First-principles data

Compound & Functional & Volume per atom [Å^3/atom] & experiment \\
\hline
body-centered cubic molybdenum & GGA-PBE & 15.8 & volume = 15.58 Å³/atom (diffraction) \\